Computed values

SrPbTi<sub>2</sub>O<sub>6</sub> [P4/mmm] by DFT (PBE) (remark: doubtful) → reciprocal of the direction-averaged inverse hole effective mass 1.476 m0
Mo2FeB2 [P4/mbm], +1% uniaxial strain along [100] by DFT (PBEsol) → c 3.129 angstrom, mass density 8.722 g/cm^3, mean NN distance 2.114 angstrom, shortest center-to-vertex distance in the Mo coordination polyhedron 2.303 angstrom, largest Mo–ligand distance in the first coordination shell 2.318 angstrom, average lateral strain -0.302 % [experiment: unstrained Mo2FeB2 (P4/mbm): a = 5.782, c = 3.148 Å (powder), density 8.441 g/cm³]
Sc2TiAlO6 [P4/mmm] by SevenNet-l3i5 (machine-learned potential) → incompressibility 193 GPa
Pb3HfTi2S9 [Cmmm] by DFT (r2SCAN) → mass density 5.677 g/cm^3, mean NN distance 2.488 angstrom, lattice constant a 6.859 angstrom, b lattice parameter 21.00 angstrom, c 4.811 angstrom, avg. NN distance at the S site (2 neighbors) 2.440 angstrom
In3ScO6 [R3], on the lattice of In3GaO6 by DFT (PBE) → calculated direct band gap 2.386 eV
rock-salt boron nitride by DFT (PBE) (remark: doubtful: it includes the strain energy of another functional's geometry) → total energy per atom referenced to the wurtzite (B4) structure 1737 meV atom⁻¹
Cd<sub>5</sub>ZnO<sub>6</sub> [P-3m1], (0001) plane strained biaxially by +3% by DFT (PBEsol) → calculated band gap 0.00 eV [experiment: Cd5ZnO6 (alloy, Fm-3m): optical gap 2.88 eV (film, optical absorption)]
FeCoB<sub>2</sub> [Pmn2<sub>1</sub>], uniaxially strained by -1.5% along [010] by CHGNet 0.3.0 (machine-learned potential) → strain energy 0.785 meV atom⁻¹, axial stress under uniaxial loading (tensile positive) -1.935 GPa
MgZnSi<sub>2</sub>N<sub>4</sub> [P2<sub>1</sub>], uniaxially strained by +1.6% along [100] by DFT (PBEsol) → volume per atom 10.5 Å3/atom
rock-salt scandium monosulfide by DFT (PBEsol) → formation energy from the elements -2.02 eV/atom [experiment: formation enthalpy -413 kJ/mol (powder, 298 K, mass-loss Knudsen effusion)]
Ti2W2NiCu3 [I4mm] by LDA (VWN) → density of states within about 0.2 eV of the Fermi energy 1.048 states/eV per atom
Sr3Ga2O5Cl2 [I4/mmm], on the lattice of Ca3Ga2O5Cl2 by r²SCAN+D3(BJ) → effective mass of electrons 0.48 m0